Relaxed structures from a DFT study of interstitial Fe in GaSb (F-43m)

They can include metastable forms and reference structures, such as a clean host or a free molecule. Learned potentials proposed many of the starting structures, and made any amorphous part.

A periodic cell (FeGa27Sb27, net moment 2 μB), relaxed in HSE06 with forces of up to 0.12 eV/Å left:
55
Lattice="9.157 0 -9.157 0 9.157 -9.157 9.157 9.157 0" pbc="T T T"
Sb 10.684 10.686 -16.79
Sb 13.745 13.736 -16.806
Sb 16.79 16.795 -16.791
Ga 9.159 12.202 -15.267
Ga 12.238 15.25 -15.236
Sb 10.683 7.625 -13.742
Sb 7.634 10.688 -13.735
Sb 13.74 10.667 -13.74
Sb 10.667 13.742 -13.728
Sb 16.808 13.742 -13.743
Fe 13.725 13.766 -13.708
Sb 13.735 16.838 -13.734
Ga 9.152 9.143 -12.217
Ga 6.108 12.211 -12.209
Ga 12.211 12.206 -12.199
Ga 15.225 15.242 -12.237
Ga 9.16 15.267 -12.194
Sb 10.683 4.579 -10.688
Sb 7.614 7.608 -10.705
Sb 13.74 7.626 -10.686
Sb 4.581 10.687 -10.683
Sb 10.685 10.669 -10.686
Sb 16.789 10.685 -10.682
Sb 7.635 13.737 -10.682
Sb 10.679 16.798 -10.679
Sb 13.727 13.747 -10.646
Ga 9.156 0.003 -9.155
Ga 9.155 6.102 -9.16
Ga 6.101 9.14 -9.166
Ga 12.218 9.144 -9.153
Ga 9.161 12.205 -9.161
Ga 15.267 12.199 -9.154
Ga 6.121 15.264 -9.157
Ga 12.187 15.266 -9.15
Sb 7.63 4.578 -7.63
Sb 4.575 7.627 -7.632
Sb 10.696 7.613 -7.623
Sb 7.637 10.666 -7.64
Sb 13.732 10.687 -7.632
Sb 10.677 13.734 -7.632
Ga 6.116 0.013 -6.118
Ga 3.051 3.054 -6.106
Ga 6.103 6.1 -6.103
Ga 9.164 9.143 -6.101
Ga 3.044 9.151 -6.115
Ga 6.118 12.199 -6.113
Ga 9.155 15.262 -6.12
Sb 4.579 4.575 -4.58
Sb 7.632 7.626 -4.576
Sb 10.679 10.688 -4.583
Ga 3.055 6.1 -3.056
Ga 3.037 0.014 -3.042
Ga 6.117 9.152 -3.044
Ga 9.156 12.2 -3.05
Ga 3.047 3.044 -0.004

A periodic cell (FeGa27Sb27, charge +4), relaxed in HSE06 with forces of up to 0.16 eV/Å left:
55
Lattice="9.157 0 -9.157 0 9.157 -9.157 9.157 9.157 0" pbc="T T T"
Sb 10.656 10.664 -16.795
Sb 13.713 13.733 -16.755
Sb 16.781 16.784 -16.785
Ga 9.14 6.145 -15.267
Ga 12.182 9.196 -15.268
Ga 15.262 18.308 -15.259
Sb 10.682 7.627 -13.726
Sb 7.611 10.677 -13.73
Sb 13.724 10.737 -13.725
Sb 10.702 13.733 -13.737
Fe 13.722 13.672 -13.725
Sb 16.744 13.733 -13.711
Sb 13.723 16.721 -13.724
Ga 9.143 3.05 -12.18
Ga 12.2 6.129 -12.204
Ga 9.156 9.189 -12.239
Ga 15.268 9.196 -12.183
Ga 6.173 6.209 -12.114
Ga 12.128 12.193 -12.124
Sb 10.68 4.573 -10.681
Sb 13.723 7.627 -10.688
Sb 4.565 10.681 -10.688
Sb 16.791 10.668 -10.659
Sb 7.611 13.727 -10.685
Sb 13.736 13.736 -10.695
Sb 10.671 16.785 -10.668
Sb 7.679 7.692 -10.609
Sb 10.639 10.649 -10.635
Ga 9.145 0.004 -9.151
Ga 12.244 9.189 -9.151
Ga 12.178 3.046 -9.147
Ga 6.116 3.051 -9.147
Ga 3.022 6.143 -9.143
Ga 9.15 6.08 -9.143
Ga 15.267 6.146 -9.149
Ga 6.05 9.194 -9.136
Ga 9.148 12.271 -9.149
Sb 10.618 7.69 -7.674
Sb 7.657 10.653 -7.658
Sb 7.614 4.574 -7.61
Sb 4.567 7.627 -7.607
Sb 13.733 10.68 -7.606
Sb 10.68 13.725 -7.606
Ga 12.123 6.2 -6.175
Ga 6.165 12.191 -6.168
Ga 9.15 3.047 -6.115
Ga 3.053 3.073 -6.088
Ga 6.089 6.128 -6.09
Ga 9.135 9.189 -6.052
Sb 4.568 4.574 -4.567
Sb 7.608 7.625 -4.567
Sb 10.682 10.682 -4.567
Ga 6.09 3.074 -3.053
Ga 9.151 6.146 -3.024
Ga 12.186 9.158 -3.034

A periodic cell (FeGa27Sb27, charge +4, net moment 4 μB), relaxed in HSE06 with forces of up to 0.11 eV/Å left:
55
Lattice="9.157 0 -9.157 0 9.157 -9.157 9.157 9.157 0" pbc="T T T"
Sb 10.663 10.667 -16.789
Sb 13.718 13.733 -16.806
Sb 16.783 16.781 -16.788
Ga 9.163 6.15 -15.274
Ga 12.179 9.177 -15.269
Sb 10.684 7.624 -13.72
Sb 7.609 10.684 -13.721
Sb 13.723 10.69 -13.728
Sb 10.647 13.731 -13.73
Fe 13.721 13.676 -13.726
Sb 16.804 13.736 -13.721
Sb 13.726 16.804 -13.725
Ga 9.16 3.045 -12.174
Ga 12.207 6.127 -12.208
Ga 9.151 9.183 -12.238
Ga 15.268 9.179 -12.182
Ga 6.15 6.192 -12.138
Ga 12.125 12.186 -12.119
Sb 10.681 4.583 -10.685
Sb 13.719 7.625 -10.686
Sb 4.571 10.684 -10.688
Sb 16.786 10.667 -10.664
Sb 7.613 13.728 -10.684
Sb 10.664 16.783 -10.664
Sb 7.67 7.674 -10.622
Sb 10.634 10.646 -10.632
Sb 13.729 13.734 -10.64
Ga 12.173 3.044 -9.165
Ga 15.272 6.148 -9.167
Ga 9.145 0.011 -9.147
Ga 6.122 3.044 -9.13
Ga 9.148 6.081 -9.145
Ga 3.019 6.152 -9.126
Ga 6.051 9.183 -9.144
Ga 12.242 9.183 -9.148
Ga 9.147 12.271 -9.146
Sb 10.626 7.672 -7.669
Sb 7.657 10.645 -7.66
Sb 7.611 4.583 -7.608
Sb 4.573 7.626 -7.606
Sb 13.723 10.685 -7.606
Sb 10.681 13.729 -7.611
Ga 12.143 6.192 -6.151
Ga 6.172 12.188 -6.169
Ga 6.12 0.024 -6.118
Ga 9.132 3.042 -6.12
Ga 3.047 3.082 -6.088
Ga 6.087 6.128 -6.084
Ga 9.144 9.183 -6.054
Sb 4.567 4.572 -4.569
Sb 7.608 7.627 -4.572
Sb 10.683 10.684 -4.571
Ga 3.017 0.025 -3.018
Ga 6.09 3.083 -3.049
Ga 9.131 6.15 -3.021

A periodic cell (FeGa27Sb27, charge -2, net moment 2 μB), relaxed in HSE06:
55
Lattice="9.157 0 -9.157 0 9.157 -9.157 9.157 9.157 0" pbc="T T T"
Sb 13.858 13.68 -16.898
Sb 16.851 16.74 -16.854
Sb 10.742 10.663 -16.821
Ga 6.196 9.154 -15.348
Ga 9.209 12.187 -15.302
Ga 12.378 15.2 -15.313
Ga 14.323 13.05 -14.347
Sb 16.907 13.602 -13.923
Sb 10.689 7.585 -13.77
Sb 7.685 10.664 -13.764
Sb 13.785 16.931 -13.774
Sb 13.72 10.546 -13.709
Sb 10.655 13.7 -13.684
Fe 12.996 14.481 -12.996
Ga 15.317 15.123 -12.428
Ga 9.148 9.079 -12.209
Ga 12.197 12.045 -12.187
Ga 6.139 12.179 -12.225
Sb 7.553 7.558 -10.763
Sb 10.695 4.556 -10.707
Sb 13.763 7.589 -10.699
Sb 4.641 10.65 -10.673
Sb 16.826 10.657 -10.745
Sb 7.698 13.688 -10.707
Sb 10.744 16.756 -10.732
Sb 10.628 10.611 -10.638
Sb 13.688 13.692 -10.644
Ga 9.181 6.144 -9.204
Ga 12.21 9.092 -9.157
Ga 3.108 12.208 -9.199
Ga 15.311 12.18 -9.207
Ga 6.165 15.211 -9.242
Ga 9.214 18.293 -9.209
Ga 3.091 6.094 -9.133
Ga 6.274 9.201 -9.114
Ga 9.095 12.082 -9.084
Sb 7.674 4.57 -7.674
Sb 4.641 7.644 -7.671
Sb 13.77 10.66 -7.685
Sb 10.721 13.686 -7.694
Sb 10.724 7.586 -7.585
Sb 7.461 10.874 -7.445
Ga 9.117 9.21 -6.252
Ga 9.237 15.201 -6.174
Ga 6.137 6.089 -6.132
Ga 3.076 9.093 -6.126
Ga 12.239 12.174 -6.135
Sb 4.616 4.547 -4.611
Sb 7.679 7.636 -4.632
Sb 10.699 10.639 -4.63
Ga 3.092 0.045 -3.072
Ga 3.076 6.067 -3.082
Ga 9.142 6.096 -3.075
Ga 6.134 9.084 -3.076
Ga 9.207 12.191 -3.119

A periodic cell (FeGa27Sb27, charge -4), relaxed in HSE06 with forces of up to 0.11 eV/Å left:
55
Lattice="9.157 0 -9.157 0 9.157 -9.157 9.157 9.157 0" pbc="T T T"
Sb 13.894 13.806 -17.023
Sb 16.869 16.856 -16.873
Sb 10.755 10.778 -16.802
Ga 14.779 12.75 -14.771
Ga 12.763 14.799 -14.848
Sb 17.026 13.799 -13.88
Sb 10.742 7.723 -13.78
Sb 7.709 10.716 -13.757
Sb 13.821 17.008 -13.842
Sb 13.611 10.78 -13.586
Sb 10.682 13.724 -13.614
Fe 13.14 13.237 -13.116
Ga 14.856 14.823 -12.734
Ga 9.007 8.975 -12.202
Ga 6.134 12.207 -12.226
Ga 11.81 11.967 -11.815
Sb 7.378 7.344 -10.894
Sb 13.779 7.731 -10.757
Sb 10.696 4.653 -10.693
Sb 4.657 10.652 -10.671
Sb 16.82 10.776 -10.747
Sb 7.711 13.735 -10.724
Sb 13.622 13.709 -10.656
Sb 10.738 16.841 -10.732
Sb 10.402 10.397 -10.423
Ga 6.098 3.135 -9.215
Ga 3.077 6.131 -9.169
Ga 9.16 6.296 -9.172
Ga 6.305 9.089 -9.192
Ga 12.187 8.986 -9.032
Ga 8.981 12.118 -8.993
Sb 7.669 4.615 -7.665
Sb 4.609 7.68 -7.665
Sb 13.749 10.711 -7.722
Sb 10.709 13.725 -7.713
Sb 10.885 7.356 -7.406
Sb 7.42 10.725 -7.417
Ga 9.196 9.09 -6.322
Ga 6.191 0.131 -6.202
Ga 0.159 6.177 -6.207
Ga 9.227 3.146 -6.087
Ga 6.135 6.134 -6.135
Ga 3.161 9.266 -6.109
Ga 12.223 12.203 -6.141
Sb 10.671 10.646 -4.662
Sb 4.602 4.589 -4.61
Sb 7.675 7.684 -4.62
Ga 6.135 9.262 -3.154
Ga 3.108 0.078 -3.112
Ga 0.092 3.1 -3.124
Ga 3.081 6.146 -3.083
Ga 9.177 6.146 -3.083
Ga 6.204 6.188 -0.175
Ga 0.079 0.105 -0.064
Ga 3.125 3.107 -0.076

A periodic cell (FeGa27Sb27, charge -4), relaxed in HSE06 with forces of up to 0.19 eV/Å left:
55
Lattice="9.157 0 -9.157 0 9.157 -9.157 9.157 9.157 0" pbc="T T T"
Sb 13.84 13.79 -17.057
Sb 16.851 16.785 -16.85
Sb 10.726 10.746 -16.8
Ga 12.292 9.26 -15.255
Ga 15.3 18.29 -15.31
Ga 9.184 12.234 -15.25
Ga 12.484 14.981 -15.149
Ga 14.765 12.928 -14.765
Sb 10.744 7.7 -13.787
Sb 7.67 10.65 -13.772
Sb 17.074 13.758 -13.848
Sb 13.779 16.842 -13.763
Sb 13.698 10.797 -13.67
Sb 10.591 13.774 -13.674
Fe 13.152 13.599 -13.152
Ga 15.158 14.953 -12.489
Ga 15.274 9.242 -12.277
Ga 9.076 9.02 -12.217
Ga 6.123 12.175 -12.25
Ga 11.963 12.019 -11.963
Sb 7.482 7.448 -10.808
Sb 13.779 7.688 -10.758
Sb 10.713 4.633 -10.704
Sb 4.637 10.638 -10.694
Sb 16.809 10.751 -10.715
Sb 7.698 13.699 -10.738
Sb 10.708 16.824 -10.699
Sb 13.676 13.761 -10.584
Sb 10.518 10.478 -10.519
Ga 9.155 6.158 -9.168
Ga 6.262 9.146 -9.161
Ga 15.245 12.215 -9.178
Ga 3.054 6.142 -9.125
Ga 12.213 9.013 -9.083
Ga 9.054 12.121 -9.055
Sb 13.766 10.651 -7.668
Sb 10.73 13.701 -7.695
Sb 7.639 4.576 -7.642
Sb 4.604 7.696 -7.648
Sb 10.792 7.459 -7.494
Sb 7.471 10.78 -7.462
Ga 9.159 9.142 -6.256
Ga 0.171 6.136 -6.207
Ga 6.12 6.129 -6.133
Ga 12.234 12.17 -6.129
Sb 4.611 4.579 -4.615
Sb 7.643 7.689 -4.608
Sb 10.697 10.641 -4.63
Ga 3.094 0.014 -3.099
Ga 0.104 3.036 -3.088
Ga 3.079 6.119 -3.106
Ga 9.126 6.155 -3.052
Ga 6.206 6.141 -0.183
Ga 3.096 3.049 -0.089
Ga 0.034 0.057 -0.03

A periodic cell (FeGa27Sb27, charge -3, net moment 1 μB), relaxed in HSE06 with forces of up to 0.17 eV/Å left:
55
Lattice="9.157 0 -9.157 0 9.157 -9.157 9.157 9.157 0" pbc="T T T"
Sb 13.844 13.706 -16.883
Sb 16.854 16.767 -16.859
Sb 10.73 10.645 -16.842
Ga 12.296 15.155 -15.301
Ga 15.265 18.21 -15.342
Ga 14.365 13.074 -14.345
Sb 16.944 13.602 -13.938
Sb 10.706 7.616 -13.767
Sb 7.62 10.607 -13.782
Sb 10.555 13.702 -13.811
Sb 13.723 10.587 -13.692
Sb 13.778 16.832 -13.672
Fe 12.973 14.443 -12.937
Ga 15.395 15.092 -12.384
Ga 9.17 9.125 -12.209
Ga 3.099 9.17 -12.223
Ga 6.137 12.159 -12.226
Ga 12.213 12.176 -12.225
Sb 7.606 7.571 -10.759
Sb 10.792 16.698 -10.764
Sb 10.707 4.555 -10.706
Sb 13.769 7.617 -10.698
Sb 4.628 10.647 -10.664
Sb 10.668 10.684 -10.676
Sb 16.842 10.657 -10.737
Sb 7.689 13.691 -10.708
Sb 13.783 13.835 -10.605
Ga 9.236 18.236 -9.257
Ga 9.184 6.124 -9.19
Ga 12.197 9.128 -9.173
Ga 3.11 12.205 -9.177
Ga 15.272 12.159 -9.23
Ga 6.165 15.225 -9.232
Ga 3.102 6.098 -9.085
Ga 6.275 9.193 -9.124
Ga 9.102 12.086 -9.098
Sb 7.642 4.557 -7.69
Sb 13.76 10.654 -7.663
Sb 10.711 13.689 -7.676
Sb 10.73 7.594 -7.603
Sb 4.646 7.667 -7.647
Sb 7.47 10.867 -7.459
Ga 9.117 9.198 -6.259
Ga 9.128 2.953 -6.191
Ga 9.245 15.238 -6.178
Ga 6.138 6.086 -6.129
Ga 3.095 9.138 -6.116
Ga 12.227 12.166 -6.125
Sb 4.611 4.543 -4.603
Sb 7.682 7.639 -4.628
Sb 10.702 10.617 -4.619
Ga 3.082 6.083 -3.077
Ga 9.149 6.073 -3.095
Ga 6.139 9.108 -3.086
Ga 9.214 12.177 -3.114

A periodic cell (FeGa27Sb27, charge +2, net moment 2 μB), relaxed in HSE06 with forces of up to 0.16 eV/Å left:
55
Lattice="9.157 0 -9.157 0 9.157 -9.157 9.157 9.157 0" pbc="T T T"
Sb 10.682 10.683 -16.796
Sb 13.76 13.726 -16.829
Sb 16.795 16.797 -16.796
Ga 12.207 9.18 -15.274
Ga 12.252 15.272 -15.254
Sb 16.83 13.728 -13.759
Sb 10.696 7.63 -13.741
Sb 7.641 10.699 -13.732
Sb 13.716 10.708 -13.716
Sb 10.687 13.71 -13.704
Fe 13.69 13.68 -13.67
Sb 13.743 16.857 -13.743
Ga 15.252 15.27 -12.252
Ga 9.126 9.128 -12.237
Ga 15.274 9.18 -12.205
Ga 12.096 12.128 -12.101
Sb 10.692 4.582 -10.693
Sb 7.618 7.597 -10.684
Sb 13.74 7.629 -10.697
Sb 4.59 10.693 -10.686
Sb 16.796 10.683 -10.683
Sb 7.646 13.726 -10.684
Sb 13.701 13.706 -10.688
Sb 10.683 16.803 -10.683
Sb 10.614 10.582 -10.617
Ga 9.159 0.012 -9.158
Ga 6.122 3.055 -9.165
Ga 3.036 6.129 -9.162
Ga 9.158 6.093 -9.16
Ga 6.081 9.142 -9.175
Ga 12.235 9.129 -9.128
Ga 9.136 12.207 -9.135
Sb 7.627 4.579 -7.628
Sb 4.574 7.622 -7.627
Sb 10.683 7.595 -7.622
Sb 7.638 10.615 -7.64
Sb 13.731 10.697 -7.641
Sb 10.684 13.726 -7.645
Ga 6.157 12.207 -6.154
Ga 6.138 0.046 -6.136
Ga 3.056 3.072 -6.107
Ga 9.165 3.058 -6.122
Ga 0.023 6.137 -6.136
Ga 6.104 6.115 -6.103
Ga 9.175 9.14 -6.083
Sb 4.582 4.578 -4.583
Sb 7.626 7.623 -4.574
Sb 10.683 10.691 -4.59
Ga 6.109 3.075 -3.056
Ga 3.061 6.113 -3.061
Ga 3.034 0.04 -3.034
Ga 0.013 3.048 -3.037
Ga 9.163 6.13 -3.035
Ga 3.037 3.049 -0.012
Ga 6.136 6.136 -0.023

A periodic cell (FeGa27Sb27, charge +2, net moment 4 μB), relaxed in HSE06 with forces of up to 0.12 eV/Å left:
55
Lattice="9.157 0 -9.157 0 9.157 -9.157 9.157 9.157 0" pbc="T T T"
Sb 10.676 10.678 -16.804
Sb 13.744 13.73 -16.796
Sb 16.793 16.802 -16.795
Sb 10.689 7.629 -13.736
Sb 7.632 10.702 -13.733
Sb 13.729 10.682 -13.731
Sb 10.684 13.726 -13.729
Fe 13.707 13.678 -13.7
Sb 16.8 13.732 -13.745
Sb 13.739 16.839 -13.74
Ga 6.137 6.165 -12.192
Ga 9.14 9.138 -12.249
Ga 9.159 15.283 -12.187
Ga 12.119 12.121 -12.118
Sb 10.693 4.586 -10.694
Sb 13.737 7.628 -10.689
Sb 4.587 10.703 -10.69
Sb 16.8 10.679 -10.678
Sb 7.633 13.738 -10.687
Sb 13.726 13.723 -10.681
Sb 10.685 16.803 -10.685
Sb 7.658 7.648 -10.646
Sb 10.627 10.614 -10.629
Ga 6.133 3.026 -9.153
Ga 3.029 6.128 -9.156
Ga 9.158 6.056 -9.159
Ga 6.061 9.146 -9.164
Ga 9.159 18.305 -9.162
Ga 12.25 9.139 -9.142
Ga 9.148 12.231 -9.147
Sb 10.646 7.646 -7.664
Sb 7.661 10.628 -7.664
Sb 7.625 4.583 -7.624
Sb 4.575 7.626 -7.625
Sb 13.732 10.7 -7.631
Sb 10.686 13.738 -7.633
Ga 6.178 12.15 -6.171
Ga 6.136 0.025 -6.134
Ga 9.158 3.027 -6.133
Ga 3.058 3.065 -6.104
Ga 0.01 6.13 -6.134
Ga 6.102 6.102 -6.1
Ga 12.19 6.171 -6.139
Ga 9.166 9.145 -6.063
Ga 3.028 9.153 -6.129
Sb 4.581 4.587 -4.582
Sb 7.626 7.627 -4.577
Sb 10.688 10.702 -4.587
Ga 6.106 3.066 -3.059
Ga 3.062 6.102 -3.061
Ga 3.031 0.025 -3.03
Ga 0.009 3.03 -3.031
Ga 6.128 9.153 -3.029
Ga 3.031 3.03 -0.008
Ga 6.133 6.127 -0.008

A periodic cell (FeGa27Sb27, charge +4, net moment 4 μB), relaxed in HSE06 with forces of up to 0.16 eV/Å left:
55
Lattice="9.157 0 -9.157 0 9.157 -9.157 9.157 9.157 0" pbc="T T T"
Sb 10.669 10.678 -16.782
Sb 13.725 13.728 -16.788
Sb 16.787 16.8 -16.772
Ga 9.16 6.146 -15.27
Ga 12.178 9.178 -15.272
Fe 13.576 13.579 -13.865
Sb 10.685 7.621 -13.725
Sb 7.616 10.695 -13.718
Sb 13.717 10.686 -13.732
Sb 10.662 13.729 -13.726
Sb 16.805 13.738 -13.716
Sb 13.736 16.816 -13.714
Ga 9.164 3.056 -12.175
Ga 12.213 6.133 -12.202
Ga 6.122 6.153 -12.172
Ga 9.133 9.163 -12.238
Ga 15.274 9.19 -12.176
Ga 12.128 12.177 -12.077
Sb 10.688 4.581 -10.68
Sb 13.733 7.63 -10.679
Sb 4.575 10.695 -10.678
Sb 16.789 10.683 -10.661
Sb 7.622 13.743 -10.672
Sb 10.678 16.8 -10.662
Sb 7.641 7.644 -10.649
Sb 10.622 10.622 -10.633
Sb 13.733 13.737 -10.647
Ga 12.179 3.053 -9.151
Ga 9.136 6.087 -9.157
Ga 6.054 9.164 -9.158
Ga 9.148 0.022 -9.145
Ga 6.118 3.057 -9.13
Ga 3.022 6.145 -9.133
Ga 15.281 6.154 -9.146
Ga 12.241 9.178 -9.141
Ga 9.147 12.255 -9.146
Sb 10.621 7.664 -7.673
Sb 7.658 10.624 -7.67
Sb 7.613 4.581 -7.606
Sb 4.567 7.621 -7.608
Sb 13.725 10.692 -7.609
Sb 10.676 13.732 -7.616
Ga 6.216 12.18 -6.161
Ga 6.117 0.041 -6.109
Ga 3.048 3.09 -6.088
Ga 9.142 3.053 -6.115
Ga 6.092 6.133 -6.08
Ga 12.155 6.233 -6.14
Ga 9.153 9.178 -6.054
Sb 4.571 4.578 -4.565
Sb 7.614 7.63 -4.56
Sb 10.683 10.691 -4.568
Ga 3.028 0.041 -3.02
Ga 6.097 3.094 -3.04
Ga 9.148 6.155 -3.012

A periodic cell (FeGa27Sb27, net moment 4 μB), relaxed in HSE06 with forces of up to 0.15 eV/Å left:
55
Lattice="9.157 0 -9.157 0 9.157 -9.157 9.157 9.157 0" pbc="T T T"
Sb 10.684 10.707 -16.788
Sb 13.773 13.722 -16.809
Sb 16.799 16.808 -16.789
Ga 12.222 9.203 -15.25
Ga 12.244 15.228 -15.234
Sb 16.818 13.719 -13.772
Sb 10.694 7.654 -13.741
Sb 7.635 10.69 -13.726
Sb 13.736 10.781 -13.733
Fe 13.721 13.643 -13.742
Sb 10.665 13.722 -13.704
Sb 13.73 16.85 -13.741
Ga 15.203 15.203 -12.265
Ga 12.215 6.12 -12.212
Ga 9.119 9.112 -12.213
Ga 15.258 9.205 -12.216
Ga 12.101 12.145 -12.106
Sb 10.69 4.593 -10.689
Sb 7.588 7.568 -10.724
Sb 13.745 7.653 -10.693
Sb 4.59 10.689 -10.678
Sb 16.793 10.709 -10.68
Sb 7.638 13.743 -10.68
Sb 13.693 13.717 -10.656
Sb 10.682 16.809 -10.673
Sb 10.609 10.594 -10.614
Ga 9.16 0.025 -9.155
Ga 9.15 6.103 -9.165
Ga 6.104 9.116 -9.19
Ga 9.158 12.205 -9.154
Ga 6.104 3.055 -9.149
Ga 3.039 6.124 -9.14
Ga 12.214 9.121 -9.127
Sb 7.703 10.596 -7.695
Sb 7.625 4.593 -7.626
Sb 10.703 7.587 -7.614
Sb 4.574 7.654 -7.62
Sb 13.728 10.687 -7.635
Sb 10.682 13.74 -7.632
Ga 6.207 12.149 -6.207
Ga 6.119 0.027 -6.118
Ga 3.056 3.059 -6.102
Ga 9.15 3.057 -6.107
Ga 0.017 6.123 -6.117
Ga 6.103 6.12 -6.1
Ga 9.193 9.118 -6.099
Sb 4.58 4.591 -4.578
Sb 7.623 7.652 -4.57
Sb 10.683 10.687 -4.586
Ga 0.012 3.054 -3.053
Ga 6.106 3.062 -3.051
Ga 3.041 0.027 -3.038
Ga 9.153 6.13 -3.035
Ga 3.052 3.057 -0.007
Ga 6.125 6.131 -0.009

A periodic cell (FeGa27Sb27, charge -1, net moment 1 μB), relaxed in HSE06:
55
Lattice="9.157 0 -9.157 0 9.157 -9.157 9.157 9.157 0" pbc="T T T"
Sb 13.769 13.745 -16.898
Sb 16.862 16.745 -16.863
Sb 10.739 10.647 -16.834
Ga 9.213 12.173 -15.319
Ga 12.312 15.284 -15.335
Ga 14.445 12.968 -14.463
Sb 10.702 7.586 -13.769
Sb 7.692 10.674 -13.762
Sb 16.901 13.7 -13.804
Sb 13.816 16.928 -13.812
Sb 13.669 10.572 -13.666
Sb 10.702 13.658 -13.706
Fe 13.052 14.459 -13.049
Ga 15.335 15.236 -12.335
Ga 9.149 9.076 -12.226
Ga 6.138 12.182 -12.226
Ga 9.173 15.228 -12.25
Ga 12.121 12 -12.119
Sb 10.759 16.741 -10.752
Sb 10.705 4.557 -10.712
Sb 7.588 7.604 -10.7
Sb 13.764 7.589 -10.708
Sb 4.638 10.647 -10.684
Sb 16.839 10.639 -10.741
Sb 13.707 13.636 -10.691
Sb 7.7 13.685 -10.708
Sb 10.577 10.58 -10.586
Ga 9.187 6.113 -9.197
Ga 12.225 9.087 -9.155
Ga 3.093 12.184 -9.208
Ga 15.333 12.164 -9.206
Ga 6.172 15.221 -9.234
Ga 12.26 15.222 -9.172
Ga 9.235 18.272 -9.228
Ga 6.242 9.219 -9.086
Ga 9.056 12.093 -9.05
Sb 7.673 4.563 -7.67
Sb 4.634 7.62 -7.677
Sb 13.767 10.671 -7.691
Sb 10.717 13.682 -7.7
Sb 10.678 7.624 -7.607
Sb 7.417 10.882 -7.411
Ga 6.224 0.024 -6.22
Ga 9.085 9.226 -6.229
Ga 9.232 15.214 -6.178
Ga 6.134 6.082 -6.131
Ga 3.08 9.092 -6.143
Ga 12.233 12.178 -6.135
Sb 4.615 4.541 -4.613
Sb 7.679 7.618 -4.631
Sb 10.698 10.639 -4.633
Ga 3.102 0.026 -3.091
Ga 3.084 6.063 -3.088
Ga 6.144 9.089 -3.08
Ga 9.212 12.173 -3.098

A periodic cell (FeGa27Sb27, charge -1, net moment 3 μB), relaxed in HSE06 with forces of up to 0.13 eV/Å left:
55
Lattice="9.157 0 -9.157 0 9.157 -9.157 9.157 9.157 0" pbc="T T T"
Sb 13.835 13.696 -16.909
Sb 16.862 16.731 -16.864
Sb 10.747 10.642 -16.836
Ga 12.318 15.217 -15.377
Ga 15.372 18.306 -15.365
Ga 14.385 13.056 -14.402
Sb 16.912 13.641 -13.878
Sb 10.701 7.593 -13.768
Sb 7.673 10.65 -13.758
Sb 10.611 13.685 -13.751
Sb 13.783 16.908 -13.782
Sb 13.709 10.598 -13.704
Fe 12.979 14.518 -12.973
Ga 15.38 15.169 -12.347
Ga 9.161 9.082 -12.22
Ga 12.16 12.049 -12.15
Ga 6.135 12.181 -12.229
Sb 10.702 4.554 -10.711
Sb 7.596 7.594 -10.711
Sb 13.762 7.598 -10.71
Sb 4.642 10.647 -10.682
Sb 16.839 10.637 -10.75
Sb 7.697 13.688 -10.714
Sb 10.753 16.746 -10.744
Sb 10.61 10.605 -10.616
Sb 13.75 13.678 -10.599
Ga 6.2 2.974 -9.169
Ga 9.189 6.11 -9.202
Ga 12.222 9.094 -9.166
Ga 3.104 12.195 -9.207
Ga 9.225 18.275 -9.221
Ga 3.086 6.09 -9.141
Ga 6.25 9.207 -9.095
Ga 9.08 12.092 -9.075
Sb 7.667 4.572 -7.665
Sb 4.631 7.632 -7.663
Sb 13.765 10.646 -7.672
Sb 10.72 13.684 -7.696
Sb 10.688 7.615 -7.618
Sb 7.459 10.869 -7.444
Ga 9.172 2.978 -6.193
Ga 9.1 9.21 -6.236
Ga 9.249 15.211 -6.17
Ga 6.126 6.085 -6.123
Ga 3.087 9.104 -6.116
Ga 12.236 12.177 -6.133
Sb 4.61 4.543 -4.609
Sb 7.67 7.627 -4.627
Sb 10.698 10.639 -4.636
Ga 3.089 0.045 -3.078
Ga 3.078 6.068 -3.082
Ga 9.15 6.093 -3.077
Ga 6.122 9.099 -3.088
Ga 9.214 12.182 -3.112
Ga 6.163 6.064 -0.097

A periodic cell (FeGa27Sb27, charge +2, net moment 4 μB), relaxed in DD-RSH-CAM with forces of up to 0.13 eV/Å left:
55
Lattice="9.157 0 -9.157 0 9.157 -9.157 9.157 9.157 0" pbc="T T T"
Sb 10.754 10.71 -16.775
Sb 13.759 13.734 -16.807
Sb 16.802 16.76 -16.795
Sb 13.757 10.674 -13.766
Sb 10.669 13.715 -13.77
Sb 16.798 13.729 -13.765
Sb 13.816 16.866 -13.84
Sb 10.698 7.618 -13.743
Sb 7.666 10.71 -13.684
Ga 6.155 6.107 -12.233
Ga 9.183 9.127 -12.219
Ga 12.219 12.137 -12.22
Fe 12.293 15.364 -12.149
Sb 10.694 4.585 -10.705
Sb 7.631 7.646 -10.687
Sb 13.736 7.622 -10.704
Sb 4.599 10.687 -10.684
Sb 10.674 10.674 -10.683
Sb 16.792 10.692 -10.739
Sb 7.634 13.73 -10.682
Sb 13.8 13.648 -10.64
Sb 10.601 16.865 -10.63
Ga 9.184 6.114 -9.197
Ga 12.224 9.142 -9.189
Ga 6.123 9.171 -9.162
Ga 9.164 12.21 -9.169
Ga 9.082 0.13 -9.051
Ga 6.224 2.986 -9.06
Ga 3.05 6.108 -9.127
Sb 4.598 7.647 -7.653
Sb 10.672 7.659 -7.656
Sb 7.656 4.651 -7.628
Sb 7.636 10.703 -7.647
Sb 13.702 10.693 -7.649
Sb 10.677 13.727 -7.642
Ga 6.235 0.133 -6.204
Ga 9.114 3.017 -6.169
Ga 12.225 6.125 -6.18
Ga 3.057 3.07 -6.106
Ga 0.023 6.103 -6.104
Ga 6.087 6.114 -6.1
Ga 3.064 9.127 -6.101
Ga 9.155 9.175 -6.131
Ga 6.114 12.211 -6.12
Sb 4.579 4.584 -4.59
Sb 7.629 7.658 -4.614
Sb 10.672 10.696 -4.611
Ga 3.057 0.057 -3.072
Ga 0.02 3.071 -3.07
Ga 6.093 3.074 -3.058
Ga 3.062 6.097 -3.066
Ga 9.102 6.123 -3.06
Ga 6.096 9.14 -3.061
Ga 3.068 3.075 -0.032
Ga 6.105 6.113 -0.024
